Computed values

Q: What does LDA give for Li2BaNb2O7 (I4/mmm) (remark: doubtful: it includes the strain energy of another functional's geometry)?
A: The enthalpy of formation is -3.02 eV atom⁻¹.

In experiments on unstrained In1 Sb1 (F-43m), the volume is 33.85 Å³/atom (diffraction).
Q: What does PBEsol give for In1 Sb1 (Pmna) (-3% strain applied along the [001] axis)?
A: The atomic volume is 26.9 Å^3/atom.